Simulation summary

According to optB86b-vdW, V$_5$Pd (space group Cmmm) has a volume of 13.4 Å³/atom.
According to r²SCAN, InSn (space group P4/mmm) (-1% uniaxial strain along [100]) (remark: doubtful: the k-mesh, or the interpolation on it, may be too coarse) has a volume of 26.8 Å³/atom.
According to SevenNet-0 (machine-learned potential), NiZnAl4 (space group I41/amd) has a volume of 16.7 Å³/atom.
According to HSE12, molybdenum monocarbide (space group Cmcm) has a volume of 10.9 Å³/atom.
At the HSEsol+SOC level, AgAuTe$_2$ (space group P3m1) shows a volume of 28.8 Å³/atom.
According to SevenNet-l3i5 (machine-learned potential), potassium metaniobate (space group P4mm) (+1% uniaxial strain along [001]) has a volume of 13.8 Å³/atom. Experiment gives unstrained KNbO3 (P4mm) a volume of 12.98 Å³/atom (diffraction).
According to HSEsol, RuPd$_5$ (space group P-62m) has a volume of 14.1 Å³/atom.
At the HSE06 level, ZrHfNbN3 (space group P3m1) (-0.75% biaxial strain in the (0001) plane) shows a volume of 11.2 Å³/atom.
At the PET-OMAD-S (machine-learned potential) level, CdSiN2 (space group I-42d) (-1.5% biaxial strain in the (001) plane) shows a volume of 11.6 Å³/atom.
At the HSE06 level, BaPtBiO$_6$ (space group P312) (+1% uniaxial strain along [11-20]) (remark: doubtful: the cells may differ in a second way, such as a distortion that only some of them made, so their differences needn't come from the stated change) shows a volume of 16.3 Å³/atom.
According to PBEsol, chalcostibite CuSbS2 (space group Pnma) (-0.8% uniaxial strain along [010]) has a volume of 19.9 Å³/atom. When unstrained CuSbS2 (Pnma) is measured, the volume is 20.70 Å³/atom (diffraction).
At the LDA level, CaPtSiGe$_2$ (space group I4mm) shows a volume of 18.5 Å³/atom.
At the CHGNet 0.3.0 (machine-learned potential) level, Si$_3$C (space group P-3m1) (remark: doubtful: it relaxed to a cell whose proportions differ from the given one's by over 8%) shows a volume of 13.9 Å³/atom.
At the PBEsol+D3(BJ) level, Ga$_2$GeSe (space group I-42d) (at 6 GPa) shows a volume of 21.2 Å³/atom.
According to PBEsol, Sr$_3$SSe$_2$ (space group Immm) has a volume of 28.7 Å³/atom.
According to PET-OMat-S (machine-learned potential), HfCuNi (space group I4mm) has a volume of 14.6 Å³/atom.
At the r2SCAN+SOC level, PtAuAgIn (space group P4$_2$/mmc) shows a volume of 17.4 Å³/atom.
According to PET-MAD-S 1.6 (machine-learned potential), Cs$_2$SrCaBr$_6$ (space group Fm-3m) has a volume of 39.7 Å³/atom.
According to optPBE-vdW, Ti$_3$V$_3$C$_2$N$_4$ (space group P3m1) has a volume of 9.4 Å³/atom.
According to PET-OMAD-S (machine-learned potential), ScGaN$_2$ (space group Pmmn) has a volume of 10.3 Å³/atom.
According to HSE06, Cs$_2$TiBr$_5$I (space group I4mm) has a volume of 38.2 Å³/atom.
According to PET-OMAD-S (machine-learned potential), CaCrO4 (space group I41/amd) has a volume of 13.5 Å³/atom. Experiment gives it a volume of 13.89 Å³/atom (diffraction).
At the PBEsol level, Mg$_4$SnSiO$_8$ (space group I-4) shows a volume of 12.5 Å³/atom.
According to PBEsol, metallic silver (-0.75% biaxial strain in the (110) plane) has a volume of 16.5 Å³/atom. When unstrained Ag (Fm-3m) is measured, the volume is 17.06 Å³/atom (diffraction).
According to vdW-DF2, TaNbC (space group P-1) has a volume of 14.8 Å³/atom.
According to TM, Hf$_2$Zr$_3$MoN$_6$ (space group P-62m) has a volume of 11.5 Å³/atom.
According to r²SCAN, K$_2$BiOF$_5$ (space group I4mm) has a volume of 18.2 Å³/atom.
According to PBEsol, Cd$_2$Mg$_2$STe$_3$ (space group P3m1) has a volume of 31.0 Å³/atom.
According to r²SCAN, RhCu$_4$ (space group I4/mmm) has a volume of 12.0 Å³/atom.
According to mBEEF, Ga$_4$AlBN$_6$ (space group R3) (at 6 GPa) (remark: doubtful: the pseudopotential, basis or grid may have caused an error) has a volume of 9.8 Å³/atom.
At the r²SCAN level, CdInAlSe$_3$Te (space group P1) shows a volume of 29.3 Å³/atom.
At the HSE06 level, RbRhF$_6$ (space group R-3m) shows a volume of 17.0 Å³/atom.